Calculated properties

- monoclinic ScY2Te4 (space group No. 12): Meep, on r²SCAN image contrast of the mask's dense lines 96.5 %, mask ΔBF between two pitches 5.7 nm
- brannerite-type magnesium metavanadate: r²SCAN+U with the gap of HSE06, with independent particles imaginary part of the film's refractive index at 248 nm 1.18, 248 nm refractive index (RI) of the film 3.17
- cubic In2Mn2O7 (space group No. 227), gap: HSE06, wavelength: 589, thickness: 200: r²SCAN+U with independent particles and HSE06's gap variation of the optical absorption onset with polarisation 0.00 eV, linear absorption coefficient at a wavelength of 589 nm 0.00 per μm, photovoltaic efficiency limit for an absorber thickness of 200 nm 2.0 %, ε∞ (IPA) 6.02, Abbe value 11.3
- orthorhombic Ga4Ag4Sr3 (space group No. 71): Meep, on r²SCAN wire-grid polarizer extinction ratio at 365 nm 10.4 dB, WGP transmittance at 365 nm 55 %
- trigonal SnPt3Tl2S6 (space group No. 164): HSE06 calculated smallest direct band-gap energy Eg,dir 1.88 eV
- trigonal Ru2CaO6 (space group No. 162): r2SCAN magnetization M 0.00 μB per atom
- monoclinic MnNiAg2O4 (space group No. 10): r²SCAN+U calculated smallest direct band-gap energy Eg,dir 0.57 eV
- triclinic C12H5N18 (space group No. 2): r²SCAN+rVV10 ρ_calc 2.04 g/cc, formation energy with respect to competing phases 139 meV atom⁻¹, E_coh 5.40 eV atom⁻¹, Fermi-level density of states 0.06 per eV per atom
- rhombohedral SrZrB2O6 (space group No. 148): Boltzmann equation in r²SCAN fraction of the phonon thermal conductivity carried by interband tunneling at 300 K (r2SCAN BTE) 6.29 %, ratio of maximum to minimum directional lattice thermal conductivity at 300 K from the Boltzmann transport equation with the r2SCAN functional 1.49, lattice thermal conductivity along the least conductive direction at 300 K (r2SCAN) 3.50 W/(m K), mean fractional phonon linewidth at T = 300 K from r²SCAN Boltzmann transport calculations 2.27 %, average κL at 300 K (BTE, r2SCAN) 4.66 W/(m K)
- Th3P4-type La3S4: r²SCAN with the coupling to phonons electronic heat capacity coefficient γel (r2SCAN functional) 49.05 mJ/(mol K²)
- (211) L21 InHfAu2 surface: PBEsol WF 4.29 eV
- (100) tetragonal PbCd3Ca4 surface (space group No. 139): r2SCAN WF 3.10 eV
- rhombohedral DyRbO2 (space group No. 166): r2SCAN bulk modulus B0 90 GPa
- orthorhombic MoSr3N4 (space group No. 61): MPB, on r²SCAN with the gap of HSE06 shortest anomalous-dispersion wavelength λ_min of a waveguide 750 nm
- orthorhombic Ir2NbTi3 (space group No. 65): r2SCAN width of the hyperbolic energy window 0.00 eV, chroma 7, CIE 1976 lightness (L*) 84, colour coordinate a* 0.00, b* value 7, minimum ħω_p over polarizations 3.42 eV
- trirutile cobalt(II) tantalate: r²SCAN+U calculated smallest direct band-gap energy Eg,dir 3.17 eV, calculated energy gap including spin-orbit interaction 3.13 eV [observed: band gap 3.22 eV (trirutile, powder, UV-Vis diffuse reflectance), optical gap 3.22 eV (taking the gap as direct, at an unstated temperature, by diffuse reflectance, on a powder)]
- orthorhombic IrSc3 (space group No. 62): r2SCAN ρ_calc 6.35 g/cc, formation energy with respect to competing phases 35 meV atom⁻¹, E_coh 5.45 eV atom⁻¹, Fermi-level density of states 0.60 per eV per atom
- tetragonal Ir2V (space group No. 141): r²SCAN, with independent particles imaginary part of the film's refractive index at 248 nm 3.29, 248 nm refractive index (RI) of the film 1.51
- (001) orthorhombic Zn2Li3F7 surface (space group No. 36): r2SCAN γ_surf 0.69 J/m^2
- monoclinic Cd2HgS3 (space group No. 9), temperature: 300, bands: hse06, carriers: electrons, doping: 18: AMSET without the carriers' screening of phonons (r²SCAN's bands fitted to HSE06's, without spin-orbit coupling) AMSET Seebeck coefficient at 300 K and an electron concentration of 10¹⁸ cm⁻³ -229 uV/K, peak n-type thermoelectric power factor S²σ at 300 K from AMSET 2.0 μW/(cm K²), n-type PF_max at 300 K (AMSET, best axis) 2.0 μW/(cm K²), best-to-worst-axis S²σ ratio at 300 K from AMSET, at the electron concentration that maximizes the best-axis S²σ 1.0, peak n-type ZT at 300 K with an assumed lattice thermal conductivity 0.06
- CaAs2O6 (space group P-31m): r2SCAN calculated energy band gap 4.49 eV
- Ag2GeO3 (space group P212121): r2SCAN (remark: without LO-TO splitting) highest phonon wavenumber at q = 0 (without LO–TO splitting) 797 cm-1
- (12-33) trigonal Ni2Fe7 surface (space group No. 164): r2SCAN γ_surf 2.55 J/m^2
- Mn8Co (space group I4/mmm): r²SCAN, for the best-conducting or the mean polarisation (remark: above a zero of ε1 at 1.32 eV that is too damped to count) lowest plasmon energy for the most conductive or the average polarisation 14.37 eV